* La4Ge3 in I-43d: r2SCAN energy of formation -0.97 eV per atom
* Rb3Ag2Cl7 in I4/mmm: r2SCAN+rVV10 net moment 0.00 μB per atom
* SiO2N in Imma: r2SCAN computed band gap 5.62 eV
* U2Mo3Si4 in P21/c: r2SCAN energy of formation -0.48 eV per atom
* Sc2ClF5 in Amm2: r2SCAN+rVV10 net moment 0.00 μB per atom
* Ag2SO4 in Fddd: HSE06 computed band gap 3.12 eV [experiment: band gap 3.86 eV (orthorhombic, powder, 300 K, UV-vis-NIR diffuse reflectance)]
* K2PtP2 in Cmcm: PBE volume 28.7 Å³ per atom
* Ag2TcCl6 in P-31m: r2SCAN+rVV10 net moment 0.00 μB per atom
* tetragonal Mo2B in I4/mcm, (112) surface: r2SCAN work function 3.87 eV
* RbHSe in P4/nmm, start: HSE06: derived from G0W0 from HSE06 widening of HSE06's gap by G0W0 1.70 eV
* SrV2O6 in Cmce, ISPIN = 1: r2SCAN+rVV10 bulk modulus 22 GPa
* Ag2BaO2 in I41/amd: HSE06 computed least direct gap 3.09 eV, density 6.79 g/cm³, energy above competing phases 14 meV/atom
* Rb2ZnI4 in P21/m: HSEsol net moment 0.00 μB per atom
* LiFe3O5 in P21: PBE largest atomic moment 3.18 μB, magnetisation 0.00 T, lead of parallel spins over the best other order -618 meV per magnetic atom
* NiMnF4 in C2/c: r2SCAN+U net moment 0.50 μB per atom
* double perovskite Ca2FeWO6: r2SCAN+U density 5.85 g/cm³, energy above competing phases -13 meV/atom
* RbIF6 in Fm-3m: r2SCAN density 2.44 g/cm³, cohesive energy 2.91 eV/atom
* LiNi3O4 in I4/mmm: r2SCAN largest atomic moment 1.56 μB, magnetisation 0.00 T, size of the spin polarisation at Fermi level 0.0 %
* Li2InGaS4 in Pc: r2SCAN+rVV10 energy of formation -1.16 eV per atom
* Cs2HgF4 in I4/mmm: r2SCAN density 5.75 g/cm³, energy above competing phases -20 meV/atom, cohesive energy 3.17 eV/atom
* Tl2OsBr6 in I4/m: r2SCAN density 6.46 g/cm³, energy above competing phases -55 meV/atom, cohesive energy 2.88 eV/atom
* Sr2Mn5Sb4F2 in P-4m2: r2SCAN density 5.32 g/cm³, energy above competing phases 28 meV/atom, cohesive energy 3.75 eV/atom
* Cs2CdHfO4 in P2/m: r2SCAN density 7.41 g/cm³, energy above competing phases 160 meV/atom, cohesive energy 4.70 eV/atom
* RbTaCl6 in Fm-3m: HSE06 computed least direct gap 4.19 eV
* Cs2HBr in R-3m: HSE06 computed least direct gap 4.21 eV
* Fe2O3 in C2/m: r2SCAN+U energy above competing phases 45 meV/atom
* Sr2CoUO6 in P21/c: r2SCAN+U energy of formation -3.03 eV per atom
* NaAgAs2S4 in P1: r2SCAN computed band gap 1.90 eV
* GdGaF6 in Fm-3m: r2SCAN volume 17.3 Å³ per atom
* MnTi2Br6 in P-31m: r2SCAN+U+rVV10 largest atomic moment 4.55 μB, magnetisation 0.00 T, lead of parallel spins over the best other order -14 meV per magnetic atom
* Dy2MgRh in Fm-3m: r2SCAN volume 22.5 Å³ per atom
* MnBeSi in P21/m: r2SCAN energy of formation -0.04 eV per atom